Experiment gives unstrained ZnCO3 (R-3c) a volume of 9.39 Å³/atom (diffraction).
Task: estimate the MACE-MPA-0 (machine-learned potential) result for smithsonite (ZnCO3) (R-3c) (+1.6% biaxial strain in the (0001) plane).
Answer: V/N 10.0 A^3/atom